We ran DFT (LDA) on GaAlSb2 (space group R3m) and found that its elastic Debye temperature is 279.9 K.
We ran DFT-PBE on monoclinic HfO$_{2}$ (space group #14) and found that its elastic Debye temperature is 460.7 K. In experiments on it, the Debye temperature is 484 K (polycrystal, from elastic constants, from sonic-resonance elastic moduli).
When monoclinic In$_{3}$As$_{2}$Sb (space group #8) (ordered, space group Cm, 44% unlike pairs) is calculated with MACE-MPA-0 (machine-learned potential), the elastic Debye temperature is 193.8 K.
When tetragonal CuNaO (space group #123) is calculated with MACE-MPA-0 (machine-learned potential), the elastic Debye temperature is 404.1 K.